[PBEsol] InGaO3 (R-3, no. 148), (0001)-plane biaxial strain: -1.6%: strain normal to the (0001) plane = 1.458 %
[AM05] HfSnO4 (Cmmm, no. 65): calculated smallest direct gap = 2.319 eV
[rev-vdW-DF2] Mg2CdZnO4 (P4mm, no. 99): density of states within about 0.2 eV of the Fermi level = 0.037 states/eV per atom
[r2SCAN] zirconium(IV) selenide, two-dimensional crystal: electron affinity = 5.12 eV
[PBEsol] ScGaO3 (C2/m, no. 12), strained +3.38% in shear between [001] and [010]: mean electron mass = 0.43 electron masses
[r2SCAN] W3C (Pnma): density = 17.93 g/cm³, mean distance to the nearest neighbour = 2.175 Å, lattice constant a = 5.554 Å, lattice constant b = 7.553 Å, lattice constant c = 4.978 Å, mean distance from the W site to its 2 nearest neighbours = 2.204 Å
[SCAN] cubic potassium hexachlorostannate(IV) (Fm-3m, no. 225): calculated smallest direct gap = 2.935 eV
[HSE06@PBE] 1T-tin(IV) sulfide, (0001)-plane biaxial strain: +1.2%: calculated band gap = 1.92 eV [experiment: unstrained SnS2 (hexagonal, P-3m1): band gap = 2.3 eV]
[r2SCAN+rVV10] CrTaSe4 (Cmmm, no. 65): density of states within about 0.2 eV of the Fermi level = 0.338 states/eV per atom, spin polarisation near the Fermi level = 52.22 %, largest spin moment on one atom = 2.967 μB
[PBEsol] brannerite-type cadmium metavanadate, (010)-plane biaxial strain: +3%: volume = 12.3 Å³ per atom [experiment: unstrained CdV2O6 (C2/m): volume = 12.01 Å³/atom (diffraction)]
[r2SCAN] cubic barium titanium oxide (Pm-3m, no. 221), (001)-plane biaxial strain: +1.2%: volume = 13.0 Å³ per atom [experiment: unstrained BaTiO3 (Pm-3m): volume = 12.86 Å³/atom (diffraction)]
[PBEsol] Ti3Nb2VN6 (Amm2), -1.5% biaxial strain in the (001) plane: density of states within about 0.4 eV of the Fermi level = 0.450 states/eV per atom
[r2SCAN] Mg3Zn3SSe5 (Cm, no. 8), ε_biax = +2.25% in the (001) plane, all other strains zero: hole mass (harmonic mean over directions) = 0.450 m_e, energy relative to the unstrained cell = 9.704 meV/atom, mean in-plane stress, positive in tension = 2.821 GPa
[PBEsol] Mg3PdCu8 (P-4m2, no. 115), strained +6.75% in shear between [100] and [001]: density of states within about 0.4 eV of the Fermi level = 0.356 states/eV per atom, shear stress = 3.794 GPa
[PBE] SrCaTi2O6 (Cmmm, no. 65), (001)-plane biaxial strain: -2%: energy relative to the unstrained cell = 9.400 meV/atom, mean in-plane stress, positive in tension = -6.204 GPa
[PBE] HgGa (Aem2, no. 39) (remark: doubtful): density of states within about 0.2 eV of the Fermi level = 0.356 states/eV per atom